DFT results

At the PBE+D3(BJ) level, inverse perovskite Ba3PbO [Pm-3m] shows a volume of 33.8 Å³/atom. As measured, Ba3PbO (Pm-3m) has a volume of 32.54 Å³/atom (diffraction).
At the MACE-MPA-0+D3(BJ) (machine-learned potential) level, a Pb substitutional on Sb (Pb$_{Sb}$) (3-fold site) in Sb$_{2}$S$_{3}$ (antimony trisulfide) [C2/m] (1 in 12) shows a substitution energy of -0.20 eV.
According to DFT (PBEsol), a neutral Sn interstitial in Ge3Sn [P-4m2] (32-atom cell) (remark: doubtful: a label or description may not fit the structure that was computed) has a density of states within about 0.4 eV of the Fermi level of 0.124 states/eV per atom.
According to DFT (PBEsol), the (010) surface plane of SnGeO$_{4}$ [Cmmm] (13.1 Å film) has an ionization potential of 7.48 eV.